Computed values

TiO₂-II, (001) surface, film thickness 7.3 Å; DFT (PBEsol); ionization energy: 6.67 eV [lab value: TiO2 (P42/mnm): ionisation energy = 7.36 eV (single crystal, (001) face, photoelectron spectroscopy)]
Ge (P-3m1, #164); LAK; calculated largest gap near E_F: 0.354 eV; calculated energy of the lowest unoccupied state relative to the highest occupied state: 0.354 eV
hexagonal La₂O₃ (P-3m1, #164), (0001) surface, film thickness 12.4 Å; DFT (PBE); ionization energy: 5.55 eV
Na₈Ti₃SnO₁₂ (C2, #5); WC (remark: doubtful: it includes the strain energy of another functional's geometry); E_f: -2.35 eV/atom